[HSE06 hybrid DFT] tetragonal Co4Si (space group I4/m), ε_[001] = -0.5%, uniaxial: calculated band gap = 0.00 eV
[HISS] cubic ScTiW4 (space group F-43m): calculated band gap = 0.00 eV
[optB88-vdW] A15 Nb3In, at a pressure of 3 GPa: calculated band gap = 0.00 eV [measured: Nb3In (Pm-3n) at ambient pressure: band gap 0 eV (a metal, no gap)]
[HSE06 hybrid DFT] GaAl2B2N5 (space group Imm2): calculated band gap = 4.03 eV
[evGW0@r2SCAN] baddeleyite (zirconium(IV) oxide), ε_[010] = -2.4%, uniaxial: calculated band gap = 5.67 eV [measured: unstrained ZrO2 (P21/c): band gap 5.5 eV]
[r2SCANh] trigonal CsAlBiH (space group P3m1): calculated band gap = 1.38 eV
[r2SCAN+SOC] orthorhombic TaPd2 (space group Immm): calculated band gap = 0.00 eV
[vdW-DF3-opt2] trigonal NbTi2C2N (space group P3m1): calculated band gap = 0.00 eV